Simulation summary

With r2SCAN+rVV10, we obtain for TaO$_{2}$(OH) (Ima2, orthorhombic) a volume of 12.1 Å³ per atom.
Calculations on CaRuSi (P4/nmm, tetragonal) with r²SCAN yield a volume of 20.0 Å³ per atom.
Calculations on CsLuF$_{4}$ (Cmcm, orthorhombic) with r2SCAN+rVV10 yield a volume of 20.8 Å³ per atom.
With r²SCAN, we obtain for Zr2Cu (I4/mcm) a volume of 19.0 Å³ per atom. Experiment gives Zr2Cu (I4/mmm) a volume of 19.33 Å³/atom (diffraction).
Calculations on Ra$_{2}$AuPb (Fm$\bar{3}$m, cubic) with r²SCAN yield a volume of 39.2 Å³ per atom.
With r²SCAN, we obtain for SrRu$_{2}$ (Fd$\bar{3}$m, cubic) a volume of 19.4 Å³ per atom.
With r2SCAN+rVV10, we obtain for Sn$_{2}$OClF (Cmme, orthorhombic) a volume of 19.0 Å³ per atom.
With r²SCAN, we obtain for Ba$_{2}$AlSi$_{3}$ (P3m1, trigonal) a volume of 26.6 Å³ per atom.
Calculations on calcium hydride iodide (P4/nmm, tetragonal) with HSE06+D3 yield a volume of 22.1 Å³ per atom. Measurements on it find a volume of 24.70 Å³/atom (diffraction).
With r²SCAN, we obtain for Li2Ag2Sn (R-3m) a volume of 17.6 Å³ per atom.
Calculations on K$_{2}$NiP$_{2}$ (Cmcm, orthorhombic) with r²SCAN yield a volume of 23.0 Å³ per atom. In the lab, K2NiP2 (Cmcm) shows a volume of 24.76 Å³/atom (diffraction).
With r2SCAN+rVV10, we obtain for tin monoxide (Pmn2$_{1}$, orthorhombic) a volume of 19.0 Å³ per atom. Experimentally, SnO (P4/nmm) has a volume of 17.46 Å³/atom (diffraction).
Calculations on CaPtBi (F$\bar{4}$3m, cubic) with r2SCAN+rVV10 yield a volume of 25.3 Å³ per atom.
Calculations on LuScPd$_{2}$ (Fm$\bar{3}$m, cubic) with GGA-PBEsol yield a volume of 18.5 Å³ per atom.
With r2SCAN+rVV10, we obtain for YScIn$_{2}$Sn$_{4}$ (I4/mmm, tetragonal) a volume of 24.3 Å³ per atom.
Calculations on ZrIrSn (P$\bar{6}$2m, hexagonal) with r2SCAN+rVV10 yield a volume of 19.1 Å³ per atom. Experimentally, it has a volume of 18.88 Å³/atom (diffraction).